LDA run on GeSb2Se4, 2D slab, uniaxial strain εyy = +1%, y in-plane and ⊥ shortest lattice vector finished: ΔE vs. the undeformed cell = 0.608 meV atom⁻¹, uniaxial membrane stress (negative in compression) = 0.961 N/m
PBEsol run on CsCl-type CoSi finished: theoretical density = 6.924 g/cm3, nearest-neighbor distance averaged over all atoms = 2.384 Å, a = 2.753 Å, Si-site bond length averaged over the 8 nearest neighbours = 2.384 Å; vs lab value: CoSi (cubic, P213): density 6.65 g/cm³
Stillinger-Weber (force field) run on CdZnSe2 (space group #156) finished: mean atomic volume = 25 Å3/atom
PBEsol run on MnTiO3 (space group R3c), at 8 GPa finished: net magnetization = 0.0 μB per atom
r2SCAN run on SnSi7 (space group P-43m), +1.5% uniaxial strain along [110] (remark: without LO-TO splitting) finished: ω_max(Γ) = 486 cm-1
PBE run on PdSe (space group #84), -1% strain applied along the [100] axis finished: theoretical band gap = 0.0 eV; vs lab value: unstrained PdSe (P42/m): band gap 0.2 eV (thermal gap)
PBE run on KHF2 (space group #140), (110)-plane biaxial strain: -1.2% finished: ΔE vs. the undeformed cell = 0.751 meV atom⁻¹, mean in-plane stress σ∥ (positive = tensile) = -0.720 GPa
vdW-DF-cx run on LiCrS2 (space group #164) (remark: not the ground state) finished: largest on-site spin moment = 2.999 Bohr magnetons; vs lab value: ordered moment 2.26 μB (powder, for Cr, neutron diffraction)